r²SCAN gives Rh2O3(II)-type In₂O₃ ((001) in-plane biaxial strain of +1.5%) a calculated band gap of 1.46 eV. In the lab, unstrained In2O3 (Ia-3) shows a band gap of 2.93 eV (single crystal, photoelectron spectroscopy).
GW (G0W0 from HSE06) predicts that As2 Ba1 O11 Ta2 (R3̄m, rhombohedral) ((112̄0) in-plane biaxial strain of +1.2%) has a calculated band gap of 5.14 eV.
HSE06 predicts that As2 Mo1 (C2/m, monoclinic) ((001) in-plane biaxial strain of +0.8%) has a calculated band gap of 0.00 eV. Measurements on unstrained As2 Mo1 (C2/m) find a band gap of 0 eV (a metal, no gap).
HSEsol predicts that Ge1 In1 S1 (P4/nmm, tetragonal) (cell parameters taken from YGeS) has a calculated band gap of 0.00 eV.
HISS predicts that Pt2 Ti1 (I4/mmm, tetragonal) (cell parameters taken from HfPt₂) has a calculated band gap of 0.00 eV.
HSE06 predicts that Al1 V3 (P4/mmm, tetragonal) has a calculated band gap of 0.00 eV. In experiments on Al1 V3 (A15, Pm-3n), the band gap is 0 eV (a metal, no gap).
MGGAC gives F4 Si1 (I4̄3m, cubic) a calculated band gap of 9.49 eV.
r2SCAN+D3(BJ)-ATM gives N6 Zn1 (C2, monoclinic) (under biaxial strain of -2.4% in the (001) plane, other dimensions fixed) a calculated band gap of 3.79 eV.